Task: estimate the PET-MAD-S 1.6 (machine-learned potential) result for ordered Sc<sub>0.8</sub>In<sub>0.2</sub>N in C2/m.
Answer: volume 11.6 A^3/atom

Q: What does r2SCAN meta-GGA give for Hf2SnO6 in P-3m1?
A: The volume is 10.7 A^3/atom.

Q: What does DFT-LDA give for Li<sub>2</sub>NbOsO<sub>6</sub> in R3?
A: The volume is 10.0 A^3/atom.

Q: What does r2SCAN meta-GGA give for cubic perovskite lead titanate?
A: The volume is 12.1 A^3/atom.
Measurements on PbTiO3 (P4mm) find a volume of 12.66 Å³/atom (90 K, diffraction).

Q: What does CHGNet 0.3.0 (machine-learned potential) give for La<sub>2</sub>TiGaO<sub>6</sub> in P4/mmm (P = 5 GPa)?
A: The volume is 11.9 A^3/atom.

Task: estimate the DFT (PBEsol) result for AgNa2N in P4/mmm.
Answer: volume 23.2 A^3/atom

Q: What does r2SCAN meta-GGA give for Cu2PbO2 in C2/c (-0.75% biaxial strain in the (010) plane)?
A: The volume is 15.0 A^3/atom.
As measured, unstrained Cu2PbO2 (C2/c) has a volume of 15.08 Å³/atom (diffraction).

Task: estimate the DFT (PBEsol) result for siderite (iron carbonate) (biaxially strained by +1% in the (11-20) plane).
Answer: volume 9.5 A^3/atom
When unstrained FeCO3 (R-3c) is measured, the volume is 9.75 Å³/atom (diffraction).

Q: What does DFT (PBE) give for rock-salt hafnium nitride in Fm-3m (remark: doubtful)?
A: The volume is 11.8 A^3/atom.
In experiments on HfN (Fm-3m), the volume is 11.53 Å³/atom (diffraction).

Task: estimate the MACE-MPA-0 (machine-learned potential) result for zinc-blende AlAs in F-43m (-3% uniaxial strain along [111]).
Answer: volume 23.0 A^3/atom
Experiment gives unstrained AlAs (F-43m) a volume of 22.67 Å³/atom (diffraction).

Task: estimate the DFT (PBE) result for WMo<sub>2</sub> in P-3m1.
Answer: volume 15.9 A^3/atom

Task: estimate the DFT (PBEsol) result for rock-salt strontium telluride (uniaxial [111] strain of -1%).
Answer: volume 35.9 A^3/atom